Calculated properties

According to PBE, LiLaRu2O6 [P4/mmm] (at 20 GPa) (remark: doubtful) has a spin polarisation in the vicinity of the Fermi level of 5.56 % and a highest spin moment of any atom of 0.222 μ_B.
According to PBEsol, tetragonal SeMoO₆ [#123] (pressurized to 7.5 GPa) has a lattice parameter a of 3.684 Å, a unit-cell edge length c of 7.268 Å, a volumetric mass density of 4.561 g/cm^3 and a mean nearest-neighbour (NN) spacing of 1.814 Å.
At the HSEsol level, rhombohedral PtCrK₄F₁₂ [#166] (under biaxial strain of +0.5% in the (0001) plane) shows a theoretical band gap of 0.00 eV.
At the Stillinger-Weber (force field) level, Cd4HgTe5 [Imm2] shows a lowest zone-centre optic mode frequency (negative when imaginary) of 39.80 cm⁻¹.
According to MACE-MPA-0 (machine-learned potential), tetragonal Al₂BiLaO₆ [#121] has an E_form of -2.83 eV atom⁻¹.
At the PET-MAD-S 1.6 (machine-learned potential) level, triclinic Mo₂GaLiO₈ [#2] (under biaxial strain of -1.2% in the (010) plane) shows a ΔE vs. the undeformed cell of 1.182 meV/atom and an average in-plane stress (tensile positive) of -1.243 GPa.
According to r2SCAN, alpha-GeTe [R3m] has a volume per atom of 27.7 Å³/atom. Experiment gives GeTe (Fm-3m) a volume of 27.27 Å³/atom (diffraction).
According to HSE03+SOC, tetragonal In₂AsSb [#115] (same cell size and shape as In₂PSb) (remark: doubtful: the gap is so narrow that the bands may be crossed or inverted) has a theoretical smallest direct gap of 0.085 eV. In the lab, InAs0.50Sb0.50 (alloy, zinc blende, F-43m) shows a band gap of 0.11 eV (film, 5 K, magneto-infrared transmission).
At the PBE level, rhombohedral TiMg₂GeO₆ [#146] (pressurized to 15 GPa) shows an average electron effective mass of 1.53 m_0.
According to PBEsol, rhombohedral PbRu₄Si₃ [#146] (same cell size and shape as Ru₄GeSi₃) has a mean nearest-neighbour (NN) spacing of 2.394 Å and an average nearest-neighbor distance at the 13-coordinate Pb site of 2.758 Å.
At the HSE06@PBE level, SrPbZr2O6 [Pmm2] shows a theoretical band gap of 4.85 eV.
According to SevenNet-l3i5 (machine-learned potential), monoclinic BiCu₄As₃S₄ [#6] has a compression modulus of 55 GPa.